Simulation summary

## In<sub>2</sub>GeTe (I-42d, no. 122), point defect V<sub>Te</sub> (q = 0), Te-rich limit
r2SCAN meta-GGA results
formation energy: 2.86 eV

## SrAl4O7 (C2/c)
HSE06 hybrid DFT results
atomic volume: 13.1 Å³/atom
lab value: volume = 13.03 Å³/atom (diffraction)

## (10-10) Sc<sub>6</sub>NiTe<sub>2</sub> surface (P-62m, no. 189)
r2SCAN meta-GGA results
specific surface energy: 0.83 J/m²

## AgZnGaTe3 (C222)
derived from HSE06, and from the study of doping limits (r2SCAN+rVV10, against HSE06's band edges) results
width of the Fermi-level window between the doping limits: 0.55 eV